Experiment gives ZnSiP2 (chalcopyrite, I-42d) a band gap of 2.1 eV (earlier experiments on single crystals).
Q: What does mBJ give for chalcopyrite-type ZnSiP₂ ((001) biaxial strain, ε = -0.8%)?
A: The calculated band gap is 2.14 eV.